Calculated properties

compound, space group, case, theory, remark, result, experiment
RuCo2, P-3m1, -, LDA, not the ground state; doubtful: it includes the strain energy of another functional's geometry, formation energy per atom 0.18 eV per atom, -
manganese tungstate (MnWO4), No. 13, "(001) surface, d_slab = 7.5 Å", GGA-PBEsol, -, EA 4.55 eV, -
SnPt2Se6, No. 164, "Cl_Se (site 1 of 3), 1/24 substitution", r²SCAN+D3(BJ), -, substitution energy E_sub 0.50 eV, -
SbAsNb2O8, No. 6, -, PBE+D3(BJ), doubtful: the cell and its end members may not have kept one structure, energy relative to the composition-weighted average of AsNbO4 and SbNbO4 in their Pmn21 forms -2.704 meV/atom, -
ordered Sn0.25Ge0.75Te, No. 8, "neutral Ge_i, 24 atoms per supercell, pure elements as reference", GGA-PBEsol, -, defect formation energy 1.99 eV, -
ordered BiSbSe1.5Te1.5, No. 8, -, GGA-PBE, -, volume per atom 33.1 Å³ per atom, -
ScAuGe, F-43m, -, GGA-PBE, -, volume per atom 20.7 Å³ per atom, ScAuGe (P63mc): volume 18.34 Å³/atom (diffraction)
ordered Cd0.4Hg0.4Zn0.2S(100) slab, No. 44, d_slab = 4.1 Å, GGA-PBEsol, -, mean nearest-neighbor separation 2.393 Å; distance between the top and bottom atomic planes of the slab 2.630 Å; closest atom–atom distance 2.245 Å, -
SnPbPt2S3Se5, -, 2D sheet, GGA-PBEsol, doubtful, EA 5.22 eV, -
Mg3FeSi2O8, No. 26, -, GGA-PBEsol, -, largest local magnetic moment (spin contribution) 3.572 μB, -
ordered NiCl1.5Br0.5, No. 12, "2D sheet, 2 layers thick", rev-vdW-DF2, doubtful, electron band mass 1.38 m₀, -
W6MoN7, No. 8, "neutral V_N (site 5 of 7), 42 atoms per supercell", GGA-PBE, -, average outward displacement of the defect's nearest neighbors -0.038 Å; displacement d_max of the most displaced host atom 0.111 Å, -
zinc-blende InP, F-43m, -, GGA-PBE, -, electron band mass 0.04 m₀, electron mass 0.077 m_e (at Γ)
RuIr(11-20) slab, No. 187, d_slab = 4.1 Å, GGA-PBEsol, -, workfunction 4.91 eV, -
tungsten dioxide (WO2), No. 160, -, LDA, doubtful: it includes the strain energy of another functional's geometry, formation energy per atom -2.28 eV per atom, "WO2 (P21/c): formation enthalpy -589.6 kJ/mol (298 K, Kubaschewski thermochemical tables)"
Cd2SSe, P3m1, -, GGA-PBE, -, calculated direct band gap 0.673 eV, -
W2MoSi4Ge2, No. 5, -, PW91, -, energy relative to the composition-weighted average of W2MoSi6 and W2MoGe6 in their C222 forms 32.06 meV/atom, -
InAlN2, P3m1, "neutral N-on-Al antisite, 36-atom cell, from the pure elements", PBE+D3, doubtful: it includes the strain energy of another functional's geometry, defect formation energy 7.26 eV, -
nickel (Ni), No. 225, "(111) surface, d_slab = 5.9 Å", MEAM (force field), -, surface energy per unit area 1.60 J/m2, Ni (Fm-3m): mean surface energy 2.28 J/m² (crystal-vapor)
Si2CO6, No. 5, "Al_C, 1/4 substitution", LDA, doubtful, total spin magnetic moment of the cell 0.926 μB, -
ordered Mg0.5Cd0.5Se, No. 166, -, GGA-PBEsol, -, formation energy per atom -0.85 eV per atom, -
ordered In0.25Ga0.5Al0.25P0.75Sb0.25, No. 6, -, AM05, -, energy relative to the composition-weighted average of In3AlP3Sb and Ga3AlP3Sb in their R3m forms 20.60 meV/atom, -
ordered HgSe0.5Te0.5(110) slab, No. 26, d_slab = 3.9 Å, GGA-PBEsol, -, calculated bandgap energy 0.95 eV, -
Bi2Te2S, -, 2D sheet, GGA-PBEsol, -, EA 4.86 eV, -